Crystal; Space group; measured; Method; Cell volume per atom [Å³ per atom]
PtIn₂; Fm3̄m, no. 225; volume 21.37 Å³/atom (diffraction); LDA; 21.2